DFT results

Calculations on TaW4Ir5 (P4/mmm) with r2SCAN-L (remark: doubtful: it includes the strain energy of another functional's geometry) yield an energy of formation of -0.3 eV per atom. With LDA, we obtain for the (101̄1) surface plane of Zr₂Mg (C2/m) (13.7 Å film) (remark: doubtful: it includes the strain energy of another functional's geometry) a surface energy of 1.4 J/m². With r²SCAN, we obtain for the (001) surface of PdAu2Sn2 (C2/c) (13.1 Å film) a calculated band gap of 0.0 eV. With r²SCAN, we obtain for a Se substitutional on Nb in fergusonite NbYO₄ (C2/c) (1 in 4) a substitution energy of 9.0 eV. With GGA-PBEsol, we obtain for a S substitutional on B (site 2 of 2) in AlNb₂TaB₈ (P6/mmm) (1 in 32) a density of states within about 0.4 eV of the Fermi level of 0.288 states/eV per atom. With r²SCAN, we obtain for a Bi substitutional on Si in RhLaMgSi₂ (I4̄m2) (1 in 10) a lattice constant a of 4.218 Å, a lattice constant c of 10.96 Å, a mean distance from the doped site to its 5 nearest neighbours of 2.804 Å and a change in volume per atom of 3.446 %. Calculations on the (10-10) surface of MgYRh (P-62m) (18.8 Å film) with HSE (remark: doubtful: it includes the strain energy of another functional's geometry) yield a surface energy of 1.2 J/m². Calculations on Sc6Sn2Si (P-62m) with PET-OMAD-S (machine-learned potential) yield a shear modulus (Hill average) of 36.72 GPa, a Young's modulus (Hill average) of 94.37 GPa, an elastic constant C11 of 125.5 GPa, an elastic constant C12 of 47.76 GPa, an elastic constant C13 of 60.36 GPa and an elastic constant C33 of 80.81 GPa. Calculations on the (112̄0) surface plane of Sn₆Au₃Pd (P3m1) (6.8 Å film) with HSE (remark: doubtful: it includes the strain energy of another functional's geometry) yield a surface energy of 0.6 J/m². Calculations on a neutral missing Be atom (site 3 of 3) in NbBe₃ (R3̄m) (48-atom cell, Nb-rich) with r2SCAN-L (remark: doubtful: it includes the strain energy of another functional's geometry) yield a defect formation energy of 2.3 eV. Calculations on NiFeZr₂Hf₂As₂ (Pm) with LDA yield a density of states within about 0.4 eV of the Fermi level of 0.768 states/eV per atom. Calculations on the (112̄0) surface plane of NiRu (P3m1) (3.9 Å film) with GGA-PBEsol yield a mean distance to the nearest neighbour of 2.373 Å, a distance between the film's outermost nuclei of 2.455 Å and a shortest distance between two atoms of 2.267 Å. Calculations on the (010) surface plane of Ag₃Au (C2/m) (7.2 Å film) with r²SCAN yield a density of states within about 0.2 eV of the Fermi level of 0.261 states/eV per atom. Calculations on Ni₄Sc₃Y (R3̄m) with r²SCAN yield a density of states within about 0.4 eV of the Fermi level of 0.643 states/eV per atom. Calculations on a neutral O vacancy (site 8 of 9) in La2Y3LuO9 (P3m1) (45-atom cell) with r²SCAN yield a mean outward shift of the defect site's first shell of neighbours of 0.007 Å and a largest shift of a host atom of 0.074 Å. With LDA, we obtain for InCuAg₂S₄ (I4̄) (remark: doubtful: it includes the strain energy of another functional's geometry) an energy of formation of -0.3 eV per atom. With GGA-PBEsol, we obtain for Ca2Zn3Ge (Pmc21) a density of states within about 0.4 eV of the Fermi level of 0.378 states/eV per atom, a shear modulus (Hill average) of 36.83 GPa, a Young's modulus (Hill average) of 90.76 GPa, a Poisson's ratio (Hill average) of 0.232, a longitudinal speed of sound in a polycrystal of 4.665 km/s and a transverse speed of sound in a polycrystal of 2.755 km/s. Calculations on Co₂MnScC (P2/m) with HSE yield a density of states within about 0.4 eV of the Fermi level of 0.193 states/eV per atom, a spin polarisation near the Fermi level of 31.49 % and a largest spin moment on one atom of 3.130 μB. With HISS, we obtain for a Ga substitutional on Si in Gd₂SiO₅ (P2₁/c) (1 in 4) a calculated widest gap near the Fermi level of 4.343 eV, a calculated gap between filled and empty levels of 2.430 eV, a net spin moment of the cell of 55 μB and a largest spin moment on one atom of 6.941 μB. Measurements on undoped Gd2SiO5 (P21/c) find a band gap of 5.95 eV. With r²SCAN, we obtain for a Nb substitutional on Np in NpYSb₂ (P4/mmm) (1 in 8) (remark: doubtful) a net spin moment of the cell of 29.69 μB. Calculations on NiB (C2/c) with GGA-PBEsol yield a density of states within about 0.4 eV of the Fermi level of 0.474 states/eV per atom. Calculations on a neutral O vacancy (next to 2 Mg) in MgAc2O4 (I4/mmm) (35-atom cell) with HSE yield a calculated widest gap near the Fermi level of 2.991 eV and a calculated gap between filled and empty levels of 1.021 eV. Calculations on a vanadium substitutional on Ti (site 2 of 2) in Bi₄Ti₃Ca (Fmmm) (1 in 12) with LDA yield a density of states within about 0.4 eV of the Fermi level of 0.558 states/eV per atom. With LDA, we obtain for the (112̄0) surface plane of InBiF₆ (R3̄) (11.7 Å film) an ionization potential of 8.6 eV.